Calculated properties

We ran PET-OMat-S (machine-learned potential) on sodium incorporated on the barium sublattice in ZrHfBa2O6 (space group P4/mmm) (1 out of 6) and found that its substitution energy is 4.15 eV.

We ran r²SCAN on Hg2Mg3S2Te3 (space group Cm) and found that its calculated VBM–CBM gap is 0.00 eV.

When Pb3SnI8 (space group P-3m1) is calculated with DFT-LDA (remark: doubtful: it includes the strain energy of another functional's geometry), the E_mix (ref. PbI2 and SnI2, both P-3m1) is 0.173 meV atom⁻¹.

We ran GGA-PBE on a (010)-oriented PbCa2O4 surface (space group Pbam) (19.8 Å thin film) and found that its E_surf is 0.97 J m⁻².

We ran GFN1-xTB (tight binding) on the neutral germanium vacancy (site 4 of 5) in Ge5C (space group P-1) (24-atom host supercell) and found that its electronic density of states near the Fermi level (within about 0.4 eV) is 0.287 states/eV per atom.

When the (11-20) surface of NiAs-type CrTe (space group P63/mmc) (8.1 Å film) is calculated with DFT-LDA, the electron work function is 4.50 eV.

When rutile VO2 (space group P42/mnm) is calculated with GGA-PBE, the electronic density of states near the Fermi level (within about 0.2 eV) is 0.509 states/eV per atom, the spin polarization ratio near the Fermi energy is 96.34 % and the maximum local spin moment is 0.833 μ_B.

When a neutral niobium antisite on the tantalum site (site 1 of 2) in NbTa3C4 (space group Cmmm) (pure-element reservoirs, 32-atom supercell) is calculated with PET-OMat-S (machine-learned potential), the defect formation enthalpy ΔHf is 0.20 eV.

Measurements on Ag (Fm-3m) find a work function of 4.35 eV (UPS). When a (0001)-oriented Ag surface (space group R-3m) (4.7 Å thin film) is calculated with GGA-PBEsol (remark: doubtful), the electron work function is 4.60 eV.

Experimentally, bulk SrCl2 (Fm-3m) has a band gap of 7.5 eV (Cl K and L2). When the (110) surface of fluorite-type SrCl2 (space group Fm-3m) (7.3 Å film) is calculated with HSE06@PBE, the calculated VBM–CBM gap is 5.59 eV.

When a (0001)-oriented Fe3Re surface (space group P63/mmc) (4.0 Å thin film) is calculated with GGA-PBEsol (remark: doubtful), the electron work function is 5.14 eV.

When a two-dimensional (2D) nanosheet of AgNO2 (space group Imm2) (number of layers: 1) is calculated with PBE+D3(BJ), the calculated smallest valence-to-conduction band gap at the same k-point is 1.905 eV.

When a (001)-oriented Si-I surface (12.2-Å-thick slab passivated with hydrogen) is calculated with GGA-PBE, the surface energy referenced to the bulk and molecular H2 is 0.469 J m⁻².

We ran PBE+D3(BJ) on niobium incorporated on the molybdenum sublattice in molybdenite (MoS2) (space group P63/mmc) (doped at 1 in 8, biaxially strained by +1.5% in the (0001) plane) and found that its calculated largest spacing between adjacent energy levels near the Fermi level is 0.412 eV and its calculated gap between the highest occupied and lowest unoccupied levels is 0.000 eV.

We ran PET-MAD-S 1.6 (machine-learned potential) on Si5Ge2CSn2 (space group Imm2) and found that its formation energy from the elements is 0.31 eV per atom.

In the lab, Mo (Im-3m) shows a mean surface energy of 1.96 J/m² (solid at melting point). When a (110)-oriented Mo surface (space group Im-3m) (6.6 Å thin film) is calculated with WC (remark: doubtful: it includes the strain energy of another functional's geometry), the E_surf is 3.27 J m⁻².

We ran DFT-LDA on a two-dimensional (2D) nanosheet of Zn2NCl (space group R3m) (number of layers: 1) (remark: doubtful) and found that its ionization potential (IP) is 4.46 eV.

When a neutral sulfur antisite on the selenium site in Ge3SSeTe (space group Cm) (24-atom host supercell) is calculated with GGA-PBEsol, the average outward displacement of the defect's nearest neighbors is -0.045 angstrom and the largest atomic shift in the host crystal is 0.089 angstrom.

We ran r²SCAN on niobium incorporated on the molybdenum sublattice in MoW4 (space group R-3m) (1 out of 7) (remark: doubtful: it includes the strain energy of another functional's geometry) and found that its substitution energy is -0.32 eV.

We ran PET-MAD-S 1.6 (machine-learned potential) on a (100)-oriented Ta2AsP surface (space group Imm2) (8.4 Å thin film) and found that its E_surf is 2.58 J m⁻².

We ran PET-MAD-S 1.6 (machine-learned potential) on the (11-20) surface of TiTaCAl (space group R3m) (7.7 Å film) and found that its E_surf is 2.82 J m⁻².

When a (001)-oriented monoclinic CuF2 surface (4.7 Å thin film) is calculated with PET-MAD-S 1.6 (machine-learned potential), the E_surf is 0.89 J m⁻².

We ran GGA-PBE on the (11-20) surface of LiAgCl2 (space group R-3m) (7.4 Å film) (remark: doubtful: it includes the strain energy of another functional's geometry) and found that its E_surf is 0.20 J m⁻².

We ran r²SCAN on a (001)-oriented Ni2CoSi6 surface (space group Immm) (22.9 Å thin film) and found that its electronic density of states near the Fermi level (within about 0.2 eV) is 0.155 states/eV per atom.